Calculated properties

| Formula | Symmetry | System | Method | Computed bandgap [eV] | experiment |
|---|---|---|---|---|---|
| alpha-CsReO4 | I41/amd | (001) surface, 11.0 Å film | DFT-LDA | 4.14 | - |
| CsCl-type RuSi | Pm-3m | - | WC | 0.00 | RuSi (P213): band gap = 0.31 eV (activated resistivity) |
| In3Sb2As | P3m1 | - | HSE06+D3(BJ) | 0.00 | - |
| ZrGeO4 (001) surface | I4_1/a | 10.5-Å-thick slab | GGA-PBEsol | 3.86 | - |
| WMo | - | (010) film, about 9 Å thick ({110} on the underlying cubic axes), with Ta for the outermost Mo | GGA-PBEsol | 0.00 | - |
| Co3S4 | Fd-3m | - | GGA-PBEsol | 0.00 | - |
| ZrTiNiSi3 (010) surface | Amm2 | 3.7-Å-thick slab | RPBE | 0.00 | - |
| rutile GeO2 | P42/mnm | (100) surface, 6.7 Å film | PBE+D3(BJ) | 2.04 | bulk GeO2 (rutile, P42/mnm): band gap = 4.68 eV (10 K, optical absorption) |